Computed values

AsB2NbTa2 (space group Amm2, no. 38) (in the Ta2NbAsP2 lattice) was studied in HSE06, where its density of electronic states g(E) within roughly 0.2 eV on either side of the Fermi level equals 0.510 states/eV per atom. CdS (space group P63mc) (at 6 GPa) was studied in r2SCAN, where its cell volume per atom equals 23.4 Å^3/atom. Experiment gives CdS (F-43m) at ambient pressure a volume of 24.81 Å³/atom (diffraction). AlV3 (space group P4/mmm, no. 123) was studied in PBEsol+DMFT, where its largest lasting magnetic moment of any d shell in the paramagnetic regime equals 0.247 μB, its maximum instantaneous local moment of a d shell equals 1.931 μB and its effective mass enhancement equals 1.296. Within mBEEF, GaGe2Ni9 (space group P-3m1, no. 164) (remark: doubtful: it includes the strain energy of another functional's geometry) is found to have a ΔE_mix vs. Pm-3m Ni3Ge and Pm-3m Ni3Ga of -2.548 meV/atom. Within optB88-vdW, Y2CN2O2 (space group P-3m1) (+6.75% shear strain between [11-20] and [1-100]) is found to have a strain energy E_s of 9.558 meV/atom and a shear stress σ_s of 3.209 GPa. Within HSE06, Mo2RuW3 (space group P4/mmm, no. 123) is found to have a density of electronic states g(E) within roughly 0.2 eV on either side of the Fermi level of 0.639 states/eV per atom. Within PBEsol, CdF4Tl2 (space group I4/mmm, no. 139) is found to have a formation energy per atom of -1.86 eV atom⁻¹. Within BEEF-vdW, RbKSb2F8 (space group C2) (remark: doubtful) is found to have a directional harmonic mean hole mass ⟨1/m_h*⟩⁻¹ of 5.650 m₀. Within HISS, A15 PtTi3 is found to have a density of electronic states g(E) within roughly 0.4 eV on either side of the Fermi level of 0.804 states/eV per atom. Within PBEsol, Ba4OSe3 (space group R-3m) is found to have a minimum optical phonon frequency ω_min at the Γ point (imaginary modes negative) of -36.96 cm^-1, a mean high-frequency relative permittivity of 5.496, a mean long-wavelength refractive index of 2.344 and a signed birefringence (n_ε − n_ω) of 0.016. Within HSE06, As3Ga4N (space group Pmm2, no. 25) (in the Ga4NP3 lattice) is found to have a calculated band gap E_g of 0.00 eV. MgZr2Al (space group I4/mmm) was studied in HSE06, where its density of electronic states g(E) within roughly 0.2 eV on either side of the Fermi level equals 0.757 states/eV per atom and its ⟨v_F⟩ equals 4.188 10⁵ m/s.